| Crystal | Space group | System | measured | Method | Remark | Highest Γ-point phonon frequency [cm-1] |
|---|---|---|---|---|---|---|
| CrNbO6Sr2 | C2/m | under an applied pressure of 6 GPa | - | HSE06 hybrid DFT | not the ground state; without LO-TO splitting | 890 |
| ordered Sn0.25Si0.75 | Pmmn | under biaxial strain of -0.75% in the (010) plane | - | DFT (PBEsol) | without LO-TO splitting | 495 |
| FeRuSnZr | F-43m | - | - | SevenNet-0 (machine-learned potential) | without LO-TO splitting | 181 |
| Mo2Te8TiV | Pmm2 | - | - | r2SCAN+rVV10 | without LO-TO splitting | 287 |
| O4SnSr2 | Cmce | ε_biax = -3% in the (100) plane, all other strains zero | - | r2SCAN meta-GGA | without LO-TO splitting | 832 |
| CMo2Si | Pmn2_1 | - | - | MACE-MPA-0 (machine-learned potential) | without LO-TO splitting | 476 |
| InMgScY | F-43m | - | - | SG4 | without LO-TO splitting | 238 |
| AlNZr2 | R-3m | - | - | HSE06 hybrid DFT | without LO-TO splitting | 532 |
| ordered Cd0.5Zn0.5Se0.25Te0.75 | P-4m2 | - | - | HSE06 hybrid DFT | without LO-TO splitting | 194 |
| CsI6In2La | R3 | under biaxial strain of -0.8% in the (0001) plane | - | DFT (PBEsol) | without LO-TO splitting | 131 |
| ordered Mg0.25Cd0.75S0.75Te0.25 | Pmn2_1 | - | - | r2SCAN+D4 | without LO-TO splitting | 347 |
| SrTiO3 | P21/m | - | SrTiO3 (cubic perovskite, Pm-3m): highest zone-centre phonon = 546 cm⁻¹ (earlier experimental reports) | DFT (PBEsol) | without LO-TO splitting | 833 |
| Ir5Pt3 | P4/mmm | under an applied pressure of 7.5 GPa | - | HSE06 hybrid DFT | without LO-TO splitting | 215 |
| GaMnRh2 | Fm-3m | [001] axis strained by +1.5%, remaining dimensions unchanged | - | r2SCAN meta-GGA | without LO-TO splitting | 238 |
| AsLa6P3Se2 | C2 | - | - | r2SCAN meta-GGA | without LO-TO splitting | 257 |
| NaO6Pb2Ru | R3 | - | - | HSE06 hybrid DFT | doubtful: it relaxed to a cell whose proportions differ from the given one's by over 8%; without LO-TO splitting | 659 |
| Mg2O6ScTa | R3 | ε_biax = +1.5% in the (0001) plane, all other strains zero | - | r2SCAN meta-GGA | without LO-TO splitting | 770 |
| ordered Cd0.8Zn0.2S0.2Te0.8 | R3m | under biaxial strain of -1.5% in the (11-20) plane | - | PET-MAD-S 1.6 (machine-learned potential) | without LO-TO splitting | 274 |
| Cd3IrAu2 | P4/mmm | - | - | DFT (PBEsol) | without LO-TO splitting | 179 |
| Be2CuGaTe4 | I-42m | - | - | DFT (PBEsol) | without LO-TO splitting | 470 |
| GaNb | Cmcm | ε_biax = -1.5% in the (010) plane, all other strains zero | - | r2SCAN meta-GGA | without LO-TO splitting | 317 |
| NiGaO3 | P63/mmc | +1% biaxial strain in the (11-20) plane | - | SevenNet-0 (machine-learned potential) | without LO-TO splitting | 595 |
| ordered In0.75Al0.25As0.5P0.5 | Fmm2 | - | - | DFT (PBEsol) | without LO-TO splitting | 392 |
| Hg3Zn5S8 | P3m1 | - | - | PET-OMat-S (machine-learned potential) | without LO-TO splitting | 320 |